First-principles data

In experiments on HfN (Fm-3m), the formation enthalpy is -373.6 kJ/mol (298.15 K). With DFT-r2SCAN, we obtain for HfN [P6₃/mmc] an enthalpy of formation of -1.8 eV atom⁻¹. Calculations on ThAg₈Al₄ [I4/mmm] with DFT-r2SCAN yield a ρ_calc of 8.61 g/cm³, a signed distance to the hull of all other phases (positive above) of -3 meV atom⁻¹, a cohesive energy of 3.51 eV atom⁻¹ and an electronic density of states at the Fermi level N(E_F) of 0.37 per eV per atom. With DFT-r2SCAN, we obtain for a dilute Zn solute in Zr4C3 [C2/m] an E_sol(Zn) of 0.86 eV, an E_sol(Zn) at the solubility limit of 1.33 eV and a ΔV per Zn atom of 13.8 Å^3. Calculations on the (110) surface of Cr3Au5 [Cmmm] with r2SCAN+rVV10 yield a surface energy σ of 1.6 J m-2. Calculations on Co₃Ir₅ [C2/c] with DFT-r2SCAN yield a highest magnetic moment on any atom of 2.07 μ_B, a saturation magnetisation μ_0M_s of 0.83 T, an absolute DOS spin polarization at E_F of 12 % and an energy of the lowest non-ferromagnetic order relative to the ferromagnetic state of 28 meV per magnetic atom. With DFT-r2SCAN, we obtain for B2 RhGa(110) (remark: on (110), C next to Rh, O to Ga and Rh) an E_a(CO₂* dissociation, r2SCAN) of 1.02 eV, a r2SCAN CO₂(g) dissociative chemisorption barrier of 0.926 eV, a r2SCAN energy of CO₂ fragments coadsorbed on neighboring sites of -0.21 eV and a r²SCAN transition state energy for dissociative chemisorption of CO₂ of 0.93 eV. With r2SCAN+U, we obtain for CaCrP₂O₇ [P-1] a computed E_g (direct) of 2.66 eV. With r2SCAN+rVV10, we obtain for PdIn₃₁Sb₃₂ [P-43m] a magnetic moment per atom of 0.0 Bohr magnetons per atom. With DFT-PBEsol, we obtain for Ti₂SiN [P6₃/mmc] a bulk modulus of 196 GPa. With DFT-r2SCAN, we obtain for Ni6CuAl [Fm-3m] a highest magnetic moment on any atom of 0.53 μ_B, a saturation magnetisation μ_0M_s of 0.39 T, an absolute DOS spin polarization at E_F of 50 % and an energy of the lowest non-ferromagnetic order relative to the ferromagnetic state of 43 meV per magnetic atom. Calculations on the (110) surface of PbGeS2 [Pmc21] with r2SCAN+rVV10 yield a depth of the conduction band minimum below the vacuum level in semilocal DFT of 3.60 eV and an ionisation potential from a semi-local functional of 4.88 eV. Calculations on HgInAsSe [R3m] with r2SCAN+rVV10 yield a shear elastic modulus of 21 GPa and a tensile modulus of 55 GPa. Experimentally, CaGe2O5 (P-1) has a volume of 11.35 Å³/atom (diffraction). With r2SCAN+rVV10, we obtain for triclinic CaGe₂O₅ an atomic volume of 11 Å³ per atom. Calculations on Mg₆Se₅S [C2/m] with G₀W₀@r2SCAN (with r2SCAN's spin-orbit coupling added) yield a computed G0W0+SOC direct band gap of 3.80 eV and a lowest direct bandgap relative to the fundamental bandgap (one-shot GW with spin-orbit interaction) of 0.27 eV. Calculations on SrN₂ [I4/mmm] with r2SCAN+rVV10 yield a shear elastic modulus of 40 GPa and a tensile modulus of 102 GPa. Calculations on Cs2Cd2Te2S [C2/m] with r2SCAN+rVV10 yield a magnetic moment per atom of 0.0 Bohr magnetons per atom. With DFT-r2SCAN, we obtain for the (001) surface of Cu3Se2 [P-421m] (remark: on (001), O next to Cu, H to Se) a r2SCAN energy of H₂O fragments coadsorbed on neighboring sites of 1.14 eV. With DFT-r2SCAN, we obtain for TmPdGa₅ [P4/mmm] (remark: 4f moments left out) a magnetic moment per atom of 0.0 Bohr magnetons per atom. Calculations on Ni3Ti-type HfPd₃ with DFT-r2SCAN yield a ρ_calc of 13.10 g/cm³, a signed distance to the hull of all other phases (positive above) of -121 meV atom⁻¹, a cohesive energy of 5.55 eV atom⁻¹ and an electronic density of states at the Fermi level N(E_F) of 0.15 per eV per atom. With DFT-r2SCAN, we obtain for TiW₇ [Im-3m] a shear elastic modulus of 133 GPa and a tensile modulus of 347 GPa. With r2SCAN+U, we obtain for BaMn2Fe4O11 [P63/mmc] a shear elastic modulus of 105 GPa and a tensile modulus of 268 GPa. Calculations on FeSi-type RuSi with DFT-r2SCAN yield a magnetic moment per atom of 0.0 Bohr magnetons per atom. Calculations on SrLaCuSe₃ [Pnma] with DFT-r2SCAN yield a bulk modulus of 56 GPa. Calculations on Rb₂C₂O₄ [Pbam] with DFT-r2SCAN yield a hole polaron level above the VBM of 3.29 eV and a self-trapping energy for holes of 1.312 eV.